compound & space group & case & theory & remark & result & measured \\
\hline
monoclinic NaSbS₂(001) slab & - & 14.2-Å-thick slab & LDA & - & calculated smallest direct gap 0.723 eV & NaSbS2 (alloy, Fm-3m): smallest direct gap 2.0 eV (film, optical absorption) \\
MgHf₅Ir₆(001) slab & Immm, no. 71 & 13.0-Å-thick slab & r2SCAN & - & mean distance to the nearest neighbour 2.741 Å; distance between the film's outermost nuclei 11.45 Å; shortest distance between two atoms 2.630 Å & - \\
CoNiCu & P4mm & (110) surface, 3.5 Å film & HISS & doubtful: it includes the strain energy of another functional's geometry & surface energy 1.4 J/m2 & - \\
HfTi4C2N3 & R3m & Zr substituting for Ti (site 3 of 4), 1 in 16 & HSE06 & - & substitution energy 0.3 eV & - \\
CdTlN₃O₆ & R3, no. 146 & - & HSE06 & - & calculated widest gap near the Fermi level 3.949 eV; calculated gap between filled and empty levels 3.949 eV & - \\
Ti₄Ru₅Ga & P4/mmm, no. 123 & Pb-for-Ga substitution, 1 of 4 replaced & r2SCAN & - & density of states within about 0.4 eV of the Fermi level 0.241 states/eV per atom & - \\
FeBiO₄ & Cmmm, no. 65 & neutral missing O atom (4-fold site), relative to the pure elements, supercell of 24 atoms & r2SCAN & doubtful: a label or description may not fit the structure that was computed & formation energy 1.1 eV & - \\
HfPd₆Zn₅ & Cmmm, no. 65 & neutral Hf-on-Zn antisite defect (site 1 of 3), relative to the pure elements, supercell of 36 atoms & PBEsol & - & formation energy 0.3 eV & - \\
Pd₃NiSe₈ & C2/m, no. 12 & S-for-Se substitution (site 2 of 3), 1 of 24 replaced & LDA & doubtful: it includes the strain energy of another functional's geometry & substitution energy -0.2 eV & - \\
IrInO₄(110) slab & I4₁md, no. 109 & 9.3-Å-thick slab & PBEsol & - & ionization energy 6.2 eV & - \\
WSiGe & Amm2, no. 38 & - & PET-OMAD-S (machine-learned potential) & doubtful: the cell and its end members may not have kept one structure & energy of mixing from WSi2 and WGe2 in the Cmcm structure 27.68 meV/atom & - \\
Co2AlSi2 & P-3m1 & Ir substituting for Al, 1 in 6 & MS-PBEl & - & density of states within about 0.4 eV of the Fermi level 0.447 states/eV per atom & - \\
Au₄Si(001) slab & C222₁, no. 20 & 7.8-Å-thick slab & HSE12s & - & calculated band gap 0.0 eV & - \\
YGa₃Al₂ & P3̄m1, no. 164 & - & HSE06 & doubtful: it includes the strain energy of another functional's geometry & formation energy -0.4 eV/atom & - \\
Zr4RhGe & I422 & (100) surface, 9.8 Å film & HSE06 & - & density of states within about 0.2 eV of the Fermi level 0.836 states/eV per atom & - \\
Co₂C & Pnnm, no. 58 & - & PBEsol & - & volume 9 Å³/atom & volume 9.38 Å³/atom (diffraction) \\